DFT results

1. ordered Mg₀.₄Zn₀.₆O (space group R3m, #160): SevenNet-0 (machine-learned potential) shear modulus (Hill average) 40.62 GPa, Young's modulus (Hill average) 109.7 GPa, elastic constant C11 196.4 GPa, elastic constant C12 93.79 GPa, elastic constant C13 77.39 GPa, elastic constant C33 210.7 GPa
2. CaMnFeP2 (space group I-4m2): SevenNet-0 (machine-learned potential) shear modulus (Hill average) 47.54 GPa, Young's modulus (Hill average) 119.7 GPa, elastic constant C11 216.1 GPa, elastic constant C12 98.05 GPa, elastic constant C13 58.57 GPa, elastic constant C33 63.03 GPa
3. zirconium pentatelluride (space group Cmcm, #63): r2SCAN+rVV10 shear modulus (Hill average) 11.66 GPa, Young's modulus (Hill average) 30.21 GPa, Poisson's ratio (Hill average) 0.296 [observed: Young's modulus 110 GPa (orthorhombic, single crystal, 298 K, approximate value, flexural, vibrating reed)]
4. HfZrTiN3 (space group P-6m2): PET-OMAD-S (machine-learned potential) shear modulus (Hill average) 142.7 GPa, Young's modulus (Hill average) 357.9 GPa, elastic constant C11 450.1 GPa, elastic constant C12 153.3 GPa, elastic constant C13 120.1 GPa, elastic constant C33 496.6 GPa
5. ordered Hf₀.₇₅Ti₀.₂₅O₂ (space group P4̄3m, #215): DFT-PBE shear modulus (Hill average) 52.06 GPa, Young's modulus (Hill average) 145.0 GPa, elastic constant C11 376.0 GPa, elastic constant C12 148.8 GPa, elastic constant C44 28.99 GPa
6. Cd1 Pb2 Se3 (space group P3̄m1, #164): MACE-MPA-0 (machine-learned potential) shear modulus (Hill average) 18.13 GPa, Young's modulus (Hill average) 48.32 GPa, elastic constant C11 69.08 GPa, elastic constant C12 38.31 GPa, elastic constant C13 36.86 GPa, elastic constant C33 70.87 GPa
7. Al1 Ga6 Sb7 (space group Cm, #8): PET-OMat-S (machine-learned potential) shear modulus (Hill average) 29.89 GPa, Young's modulus (Hill average) 73.80 GPa
8. ZnO (space group F-43m): revPBE+D3(BJ) shear modulus (Hill average) 35.47 GPa, Young's modulus (Hill average) 97.75 GPa, elastic constant C11 155.5 GPa, elastic constant C12 122.6 GPa, elastic constant C44 59.02 GPa [observed: ZnO (P63mc): shear modulus 45.5 GPa (298 K, isotropic average from single-crystal elastic constants), Young's modulus 129 GPa (approximate, value used for microwire)]
9. Ga1 In5 P6 (space group P3m1, #156): PET-OMat-S+D3(BJ) (machine-learned potential) shear modulus (Hill average) 31.70 GPa, Young's modulus (Hill average) 82.20 GPa, elastic constant C11 115.3 GPa, elastic constant C12 46.02 GPa, elastic constant C13 38.30 GPa, elastic constant C33 130.2 GPa
10. Co1 Ni2 Sn6 (space group Immm, #71): PET-OMat-S (machine-learned potential) shear modulus (Hill average) 29.35 GPa, Young's modulus (Hill average) 78.47 GPa
11. ordered Sn₀.₅Ge₀.₂₅Si₀.₂₅O₂ (space group I4̄, #82): MACE-MPA-0 (machine-learned potential) shear modulus (Hill average) 48.80 GPa, Young's modulus (Hill average) 134.9 GPa, elastic constant C11 358.8 GPa, elastic constant C12 202.7 GPa, elastic constant C13 131.8 GPa, elastic constant C33 196.8 GPa
12. α-quartz silica (space group P3₂21, #154): DFT (LDA) (remark: doubtful: the cell is unstable against strain in DFT) shear modulus (Hill average) 33.52 GPa, Young's modulus (Hill average) 82.05 GPa, elastic constant C11 73.40 GPa, elastic constant C12 31.14 GPa, elastic constant C13 27.14 GPa, elastic constant C33 143.9 GPa [observed: shear modulus 44.3 GPa (295 K, Voigt-Reuss-Hill average of measured elastic constants), Young's modulus 76 GPa (quartz, single crystal, whisker, tensile along whisker axis), C11 86.7 GPa (α quartz, single crystal, constant electric field), C12 6.98 GPa (α-quartz, 298 K, constant electric field), C13 11.93 GPa (α-quartz), C33 107 GPa (quartz, single crystal, adiabatic)]